NiPtGeSi (Pm, monoclinic) by AM05 -> calculated electronic band gap 0.0 eV
GaAl<sub>4</sub>As<sub>5</sub> (Cm, monoclinic), -3% uniaxial deformation along [001] by vdW-DF-cx -> calculated electronic band gap 1.1 eV
In<sub>2</sub>Ga<sub>3</sub>AlAs<sub>6</sub> (P3m1, trigonal) by r2SCANh -> calculated electronic band gap 0.8 eV
Ta3Nb2VN6 (P3), +2.4% biaxial strain in the (0001) plane, other dimensions held by r2SCAN+SOC -> calculated electronic band gap 0.0 eV
Sn4S5Se3, sheet, -1% uniaxial strain in its plane, at right angles to a shortest lattice vector by PW91 -> calculated electronic band gap 1.0 eV
β-Ta (P4<sub>2</sub>/mnm, tetragonal), +1% isotropic strain within the (001) plane by DFT-PBE -> calculated electronic band gap 0.0 eV; vs measured: unstrained Ta (Im-3m): band gap 0 eV (a metal, no gap)
BiIn<sub>2</sub>GaS<sub>6</sub> (R3, rhombohedral) by DFT-PBE -> calculated electronic band gap 1.1 eV
LaScAl<sub>2</sub>O<sub>6</sub> (Imm2, orthorhombic), 4.5 GPa by PBE0 -> calculated electronic band gap 6.3 eV
Sn<sub>2</sub>SiGeO<sub>8</sub> (Cmmm, orthorhombic), 8 GPa by DFT-PBE -> calculated electronic band gap 1.9 eV
RuCoRh (I4mm), on the lattice of RuCoNi by DFT-PBEsol -> calculated electronic band gap 0.0 eV
33R-SiC (R3m, rhombohedral), +1.6% uniaxial deformation along [0001] by GFN1-xTB (tight binding) -> calculated electronic band gap 2.2 eV; vs measured: unstrained SiC (33R, R3m): band gap 3.0 eV (4.2 K)
CdZnTe<sub>2</sub> (P-4m2, tetragonal), -1.6% uniaxial deformation along [001] by HSE06@PBE -> calculated electronic band gap 1.5 eV
Ga<sub>2</sub>AlAs<sub>2</sub>Sb (I-4m2, tetragonal), +1% isotropic strain within the (001) plane by DFT-PBEsol -> calculated electronic band gap 0.2 eV
B1 NaI, 2 GPa by DFT-PBEsol -> calculated electronic band gap 3.8 eV; vs measured: NaI (Fm-3m) at ambient pressure: band gap 5.9 eV
La<sub>2</sub>LuAl<sub>3</sub>O<sub>9</sub> (Cmmm, orthorhombic), 3 GPa by LAK -> calculated electronic band gap 4.0 eV
Rb<sub>4</sub>PtPdF<sub>12</sub> (R-3m, rhombohedral), 1.5 GPa by HSE06@PBE -> calculated electronic band gap 3.8 eV
B3 ZrC by hybrid DFT (HSE06) -> calculated electronic band gap 0.9 eV
SnSO<sub>4</sub> (Pnma, orthorhombic), 9 GPa by r2SCAN+rVV10 -> calculated electronic band gap 4.1 eV
WSeTe (P-3m1, trigonal), P-3m1 ordering, 25% unlike pairs by PBE+D3(BJ) (remark: doubtful: the gap is so narrow that the bands may be crossed or inverted) -> calculated electronic band gap 0.1 eV
Ir<sub>5</sub>Sn<sub>7</sub> (I4mm, tetragonal), +3% uniaxial deformation along [001] by DFT (LDA) -> calculated electronic band gap 0.0 eV
HfNiGe (F-43m, cubic) by DFT-PBE -> calculated electronic band gap 0.6 eV
WMoS<sub>4</sub> (P-6m2, hexagonal) by DFT (LDA) -> calculated electronic band gap 0.7 eV; vs measured: WMoS4 (alloy, P63/mmc): band gap 1.4 eV (photoluminescence at ambient conditions)
In3Sn2 (Fmmm), +1.6% biaxial strain in the (001) plane by DFT (LDA) -> calculated electronic band gap 0.0 eV
Cu2ReBr6, sheet by DFT-PBEsol -> calculated electronic band gap 0.4 eV